compound; space group; case; method; calculated band gap [eV]; experiment
NbFr2SeCl5; I4mm; -1.5% uniaxial deformation along [001]; DFT (PBEsol); 1.5; -
vanadium(V) fluoride; Cc; -; LDA+U; 3.6; -
Rb2CsKAg4Se4; C2/m; on the lattice of Rb2CsKAg4Te4; SCAN+rVV10; 0.4; -
indium(I) tetrafluoroborate; I-42m; -; DD-RSH-CAM; 7.6; -
AlPtMoW; F-43m; -; DFT (LDA); 0.0; -
CdCu2SiS2Te2; C2; -2% uniaxial deformation along [001]; DFT (PBEsol); 0.6; -
SnMnBr6; R-3; -; hybrid DFT (HSE06); 2.3; -
calcium monotelluride; P63/mmc; -; HSE12; 2.7; CaTe (Fm-3m): optical gap 4.1 eV
PtAu3; P4/mmm; -; HSE12s; 0.0; -
SnMgPb2Te4; R3m; -; hybrid DFT (HSE06); 0.7; -
GaBaGeF; P4/nmm; -; revTPSS; 0.0; -
EuAs2O4I; P4/mmm; -; LDA+U; 0.0; -
KBO2; I-42d; -; DFT (LDA); 6.1; -
LaIr2Al2B; P4/mmm; -; DFT (LDA); 0.0; -
InCdSr; Imm2; -; DFT (r2SCAN); 0.0; -
Ta3B2; P4/mbm; -; hybrid DFT (HSE06); 0.0; -
Ti2BiSb3; Fmm2; -; hybrid DFT (HSE06); 0.0; -
Mg3O2Se; Cc; -; PBE0; 3.6; -
L12 InNi3; -; uniaxially strained by +2% along [110], zero transverse strain; DFT (r2SCAN); 0.0; unstrained InNi3 (P63/mmc): band gap 0 eV (a metal, no gap)
Al3Cu2PtRu2; Cmm2; -; hybrid DFT (HSE06); 0.0; -
AuPtNb2; Cmmm; -; PBEsol+DMFT; 0.0; -
Al2SrAs2; P63/mmc; -; r2SCAN0; 1.5; -
Li4CuNI2; Immm; -; DD-PBE0; 3.0; -
RhKF6; R-3; under 5 GPa; hybrid DFT (HSE06); 1.8; -